Calculated properties

In experiments on Cr2F5 (C2/c), the ordered moment is 3.59 μB (for Cr, 2 K, neutron powder diffraction). We ran DFT-PBE on chromium(II,III) fluoride (Cr2F5) in C2/m and found that its maximum local magnetic moment is 2.63 μB, its μ0M is 0.00 T and its FM stabilisation energy against the most favourable competing order is -105 meV per magnetic atom.
We ran DFT-PBEsol on PbTcO3 in Imma and found that its maximum local magnetic moment is 1.18 μB, its μ0M is 0.00 T and its FM stabilisation energy against the most favourable competing order is -174 meV per magnetic atom.